First-principles data

cubic perovskite KNiF3 [Pm-3m] | GGA-PBE (remark: not the ground state) | lattice parameter a: 4.077 Å; vs observed: a = 4.01 Å
Hf2SSeTe2 [Cm] | PBE+D3(BJ) | lattice parameter a: 26.31 Å | lattice constant b: 3.760 Å | cell length c: 6.523 Å
ZrMoS4 [#59] | PBE+D3(BJ) | lattice parameter a: 3.316 Å | lattice constant b: 11.73 Å | cell length c: 5.856 Å | mass density: 4.598 g cm⁻³ | average distance from each atom to its closest neighbor: 2.442 Å | average layer spacing d_avg: 5.866 Å
La2Sb [#139] | GGA-PBE | lattice parameter a: 4.653 Å | cell length c: 18.23 Å | mass density: 6.722 g cm⁻³ | average distance from each atom to its closest neighbor: 3.323 Å | shortest interatomic contact: 3.290 Å; vs observed: a = 4.629, c = 18.098 Å (diffraction), density 6.87 g/cm³ (298 K, X-ray density)
CuPt-ordered InGaSb2 [#160] | r²SCAN | lattice parameter a: 4.488 Å | cell length c: 22.09 Å
InAl2GaO6 [#146], Sn substituting for In, 1/4 substitution | GGA-PBE | lattice parameter a: 5.086 Å | cell length c: 13.50 Å | mean dopant–neighbour distance over the 6 closest atoms: 2.221 Å | change in cell volume per atom: 0.700 %
MnP-type nickel monosilicide [#62] | GGA-PBE (remark: doubtful: the k-mesh, or the interpolation on it, may be too coarse) | lattice parameter a: 5.145 Å | lattice constant b: 3.389 Å | cell length c: 5.607 Å; vs observed: a = 5.173, b = 3.338, c = 5.605 Å (diffraction, on the paper's own axes)
LiSiNO [#29] | GGA-PBE | lattice parameter a: 5.235 Å | lattice constant b: 6.411 Å | cell length c: 4.789 Å | mass density: 2.688 g cm⁻³ | average distance from each atom to its closest neighbor: 1.728 Å | shortest interatomic contact: 1.613 Å; vs observed: a = 5.199, b = 6.389, c = 4.74 Å (on the paper's own axes)
Zr2SeTe3 [#156] | PBE+D3(BJ) | lattice parameter a: 3.832 Å | cell length c: 12.90 Å
Ba3W2O9 [#167], K substituting for Ba, 1/6 substitution | DFT-LDA | lattice parameter a: 10.03 Å | cell length c: 13.71 Å | mean dopant–neighbour distance over the 12 closest atoms: 2.922 Å | change in cell volume per atom: 0.223 %
gallium phosphide (GaP), (110)-cut slab, approximately 10 Å thick | GGA-PBEsol | lattice parameter a: 3.844 Å | lattice constant b: 5.437 Å | average distance from each atom to its closest neighbor: 2.336 Å | out-of-plane distance between the outermost atoms: 8.103 Å
GeSiO4 [#47], Fe substituting for Ge (site 1 of 2), 16.7% Fe-doped | GGA-PBEsol | lattice parameter a: 2.788 Å | lattice constant b: 6.076 Å | cell length c: 6.089 Å | mean dopant–neighbour distance over the 6 closest atoms: 1.848 Å | change in cell volume per atom: -0.596 %
TiSiC2 [#160], Zr substituting for Ti, 1/7 substitution | GGA-PBE | lattice parameter a: 3.208 Å | cell length c: 16.23 Å | mean dopant–neighbour distance over the 4 closest atoms: 2.148 Å | change in cell volume per atom: 1.825 %
WMoS2Se2 [P-6m2], Cr substituting for Mo, 1 in 4 | PBE+D3(BJ) (remark: doubtful) | lattice parameter a: 3.200 Å | cell length c: 12.45 Å | mean dopant–neighbour distance over the 6 closest atoms: 2.439 Å | change in cell volume per atom: -0.786 %
InGa3As4 [#115] | DFT-LDA | lattice parameter a: 4.037 Å | cell length c: 11.47 Å | mass density: 5.540 g cm⁻³ | average distance from each atom to its closest neighbor: 2.458 Å | average nearest-neighbor distance around In (CN = 4): 2.579 Å
Al2GaN3 [#156] | r²SCAN | lattice parameter a: 3.131 Å | cell length c: 15.17 Å
L12 TaCo3 | GGA-PBEsol | lattice parameter a: 3.587 Å | mass density: 12.87 g cm⁻³ | average distance from each atom to its closest neighbor: 2.537 Å | shortest interatomic contact: 2.537 Å; vs observed: a = 3.61 Å (α cP4), density 12.25 g/cm³ (α, Cu3Au type, X-ray density, metastable phase, X-ray diffraction)
Hf2Ta3Nb3C8 [#8], O substituting for C (site 1 of 8), 12.5% O-doped | r²SCAN | lattice parameter a: 20.95 Å | lattice constant b: 3.179 Å | cell length c: 5.534 Å | mean dopant–neighbour distance over the 6 closest atoms: 2.356 Å | change in cell volume per atom: 0.011 %
In2Al2P3As [#8], (001) biaxial strain ε∥ = +0.5%, ordered-cell indexing | GGA-PBEsol | lattice parameter a: 13.44 Å | lattice constant b: 4.070 Å | cell length c: 6.975 Å
Si3Ge3N8 [#6], Bi substituting for Si (site 3 of 3), 1/6 substitution | GGA-PBEsol | lattice parameter a: 7.954 Å | lattice constant b: 3.082 Å | cell length c: 8.022 Å | mean dopant–neighbour distance over the 4 closest atoms: 2.133 Å
Ta [Im-3m], V substituting for Ta, 1 in 32 | GGA-PBEsol | lattice parameter a: 3.274 Å | mean dopant–neighbour distance over the 8 closest atoms: 2.786 Å | change in cell volume per atom: -0.745 %
layered LCO | GGA-PBEsol | lattice parameter a: 2.815 Å | cell length c: 13.80 Å | mass density: 5.149 g cm⁻³ | average distance from each atom to its closest neighbor: 1.951 Å | shortest interatomic contact: 1.908 Å; vs observed: a = 2.817, c = 14.059 Å (powder), density 5.1 g/cm³ (α-NaFeO2 type, theoretical (X-ray) density)
silver (Ag) | r²SCAN | lattice parameter a: 4.106 Å; vs observed: a = 4.09 Å (fcc, 300 K, derived from recommended density)
alpha-silver(II) fluoride [#61] | PBE+D3(BJ) | lattice parameter a: 5.247 Å | lattice constant b: 5.672 Å | cell length c: 5.811 Å | mass density: 5.601 g cm⁻³ | average distance from each atom to its closest neighbor: 2.106 Å | average layer spacing d_avg: 2.906 Å; vs observed: a = 5.101, b = 5.568, c = 5.831 Å (diffraction, on the paper's own axes), density 5.942 g/cm³ (orthorhombic)
titanium nitride iodide (TiNI), O substituting for N in a sheet, 1/8 substitution | GGA-PBEsol | lattice parameter a: 3.514 Å | lattice constant b: 3.947 Å | out-of-plane distance between the outermost atoms: 5.687 Å | mean dopant–neighbour distance over the 4 closest atoms: 2.057 Å | relative variation of the area per atom: 0.911 %
rubidium hexachloroplumbate (Rb2PbCl6) [#225], Bi substituting for Pb, 1/4 substitution | r²SCAN | lattice parameter a: 10.29 Å | mean dopant–neighbour distance over the 6 closest atoms: 2.598 Å | change in cell volume per atom: 0.452 %
TiMo [#65] | GGA-PBE | lattice parameter a: 3.177 Å | lattice constant b: 4.664 Å | cell length c: 4.308 Å | mass density: 7.483 g cm⁻³ | average distance from each atom to its closest neighbor: 2.676 Å | shortest interatomic contact: 2.676 Å
rock-salt SrO [Fm-3m], Ag substituting for Sr, 25% Ag | GGA-PBEsol | lattice parameter a: 5.014 Å | mean dopant–neighbour distance over the 6 closest atoms: 2.507 Å | change in cell volume per atom: -6.868 %
MgZnO2 [Pmn21], Li substituting for Zn, 1 in 8 | GGA-PBE | lattice parameter a: 3.281 Å | lattice constant b: 5.678 Å | cell length c: 5.227 Å | mean dopant–neighbour distance over the 4 closest atoms: 2.015 Å | change in cell volume per atom: -0.860 %
fluorite-type niobium dihydride, C substituting for H, 1/16 substitution | r²SCAN | lattice parameter a: 4.613 Å | mean dopant–neighbour distance over the 4 closest atoms: 1.990 Å | change in cell volume per atom: 4.589 %
TiTa3Mo4 [#35], Hf substituting for Mo (site 4 of 4), 25% Hf-doped | GGA-PBEsol | lattice parameter a: 3.211 Å | lattice constant b: 4.717 Å | cell length c: 17.84 Å | mean dopant–neighbour distance over the 14 closest atoms: 3.061 Å | change in cell volume per atom: 4.171 %
CdI2-type rhodium ditelluride, Br substituting for Te, 1/18 substitution | PBE+D3(BJ) | lattice parameter a: 3.912 Å | cell length c: 5.263 Å | mean dopant–neighbour distance over the 3 closest atoms: 2.636 Å | change in cell volume per atom: -0.235 %